First-principles data

We ran SCAN on LiZnN (F-43m) (+0.5% uniaxial strain along [111]) and found that its volume is 9.6 Å³/atom. Measurements on unstrained LiZnN (F-43m) find a volume of 9.67 Å³/atom (diffraction).
When stannite copper manganese tin selenide is calculated with HSE06, the volume is 24.2 Å³/atom.
When cubic TiNb (Fd-3m) is calculated with AM05, the volume is 17.1 Å³/atom.
When KC (Immm) is calculated with PET-OMat-S (machine-learned potential), the volume is 26.9 Å³/atom. In the lab, KC (C2/m) shows a volume of 32.07 Å³/atom (diffraction).
We ran HSE12s on Sr2CdBi2 (Cmc21) and found that its volume is 35.9 Å³/atom.
When tetragonal LiTi2As3 (P-4m2) is calculated with PBEsol, the volume is 15.8 Å³/atom.
We ran PBEsol on Li2SnF6 (P-31m) and found that its volume is 10.8 Å³/atom.
We ran HSE06 on tetragonal Ta2W2Ti (I4mm) and found that its volume is 16.8 Å³/atom.
We ran rev-vdW-DF2 on Sr2TeBr2 (R-3m) (+0.75% uniaxial strain along [0001]) and found that its volume is 37.4 Å³/atom.
When orthorhombic TaIrCu (Cmcm) is calculated with LDA, the volume is 14.6 Å³/atom.
We ran r2SCAN on tetragonal CdAg (I41/amd) and found that its volume is 18.7 Å³/atom. Measurements on CdAg (Pm-3m) find a volume of 18.46 Å³/atom (diffraction).
When YPd7 (Fm-3m) is calculated with HSE12, the volume is 16.0 Å³/atom.
We ran r2SCAN on orthorhombic Y2Si3 (Imm2) and found that its volume is 21.5 Å³/atom.
When cubic copper(I) tetracyanoborate (P-43m) (-3% [001] uniaxial strain) is calculated with r2SCAN, the volume is 15.6 Å³/atom.
We ran PBEsol on monoclinic SrTl2P2 (C2/m) (remark: doubtful: it relaxed to a cell whose proportions differ from the given one's by over 8%) and found that its volume is 27.1 Å³/atom.
We ran r2SCAN on tetragonal GaAl5P6 (P-4m2) (P = 1 GPa) and found that its volume is 20.2 Å³/atom.